{"compound": "Ge2HfN4", "space_group": "R3m", "method": "PET-OMAD-S (machine-learned potential)", "average volume per atom [Å3/atom]": 11.2}
{"compound": "InS", "system": "sheet, +0.8% biaxial strain in its plane", "method": "PBE+D3", "electron affinity [eV]": 4.51}
{"compound": "GaAl5P2Sb4", "space_group": "Cm", "method": "DFT (PBEsol)", "heat of formation [eV/atom]": -0.19}
{"compound": "GaAl2P2As", "space_group": "Cm", "system": "+1% biaxial strain in the (001) plane", "method": "DFT (PBE)", "longest center-to-vertex distance in the Ga coordination polyhedron [Å]": 2.478, "ε⊥ (normal to the (001) plane) [%]": -0.419}
{"compound": "HfZr3Si2Ge2", "space_group": "Pm", "method": "DFT (PBE)", "cell length a [Å]": 5.355, "unit-cell edge length b [Å]": 3.865, "c-axis length [Å]": 7.035, "ρ [g/cm³]": 7.453, "mean distance to the closest neighbouring atom [Å]": 2.656, "β angle of the conventional unit cell [deg]": 90.09}
{"compound": "In6Ga2Se5S3", "space_group": "Pm", "system": "(001) biaxial strain, ε = -2.4%", "method": "DFT-LDA", "reciprocal of the direction-averaged inverse hole effective mass [m_e]": 0.244, "strain-induced change in total energy [meV atom⁻¹]": 9.244, "average of the two in-plane principal stresses (tension taken as positive) [GPa]": -2.437}
{"compound": "WSSe", "space_group": "Cm", "system": "(100) biaxial strain, ε = -1.6%", "method": "PBE+D3(BJ)", "cell length a [Å]": 25.75, "unit-cell edge length b [Å]": 3.165, "c-axis length [Å]": 5.476, "ρ [g/cm³]": 8.982, "mean distance to the closest neighbouring atom [Å]": 2.440, "shortest S–neighbor distance in the first coordination shell [Å]": 2.392}
{"compound": "RbCd4As3", "space_group": "R-3m", "system": "(0001) biaxial strain, ε = +1%", "method": "DFT (PBE)", "cell length a [Å]": 4.607, "c-axis length [Å]": 37.35, "ρ [g/cm³]": 5.514, "mean distance to the closest neighbouring atom [Å]": 2.831, "shortest As–neighbor distance in the first coordination shell [Å]": 2.679, "longest center-to-vertex distance in the As coordination polyhedron [Å]": 3.221, "observed": "unstrained RbCd4As3 (R-3m): a = 4.475, c = 36.946 Å (200 K, diffraction)"}
{"compound": "CaMg2PBi", "space_group": "P3m1", "method": "PET-OMat-S+D3(BJ) (machine-learned potential)", "G_VRH [GPa]": 30.88, "isotropic Young's modulus in the Voigt–Reuss–Hill (VRH) scheme [GPa]": 76.50, "single-crystal elastic constant C11 [GPa]": 90.11, "single-crystal elastic constant C12 [GPa]": 35.63, "single-crystal elastic constant C13 [GPa]": 27.84, "single-crystal elastic constant C33 [GPa]": 78.47}
{"compound": "ZrNCl", "system": "ultrathin sheet, uniaxial strain of +0.75% in the sheet plane, transverse to the shortest primitive vector", "method": "DFT (PBEsol)", "lowest optical phonon frequency at Γ (imaginary shown as negative) [cm-1]": 121.6}
{"compound": "InGaAl2Sb4", "space_group": "P1", "system": "P1-ordered, unlike-pair fraction 54%", "method": "LAK", "remark": "doubtful: it includes the strain energy of another functional's geometry", "total energy with respect to the Cm configuration with 46% unlike-atom pairs [meV atom⁻¹]": 0.245}
{"compound": "Mo4S3Se5", "space_group": "P3m1", "method": "DFT-LDA", "remark": "doubtful: it includes the strain energy of another functional's geometry", "heat of formation [eV/atom]": -0.85}
{"compound": "LaFe3B4O12", "space_group": "R32", "system": "-0.75% biaxial strain in the (0001) plane", "method": "PET-OMat-S (machine-learned potential)", "remark": "not the ground state", "average volume per atom [Å3/atom]": 10.5, "observed": "unstrained LaFe3B4O12 (R32): volume 10.09 Å³/atom (diffraction)"}
{"compound": "Ce2Cl3Br3", "space_group": "Pm", "method": "DFT (PBE)", "average volume per atom [Å3/atom]": 29.1}
{"compound": "LiEuPb", "space_group": "P6_3mc", "method": "PBE+U", "magnetization M [μ_B/atom]": 2.43}
{"compound": "CuPt-ordered Ga2PAs", "method": "GFN1-xTB (tight binding)", "average volume per atom [Å3/atom]": 23.2}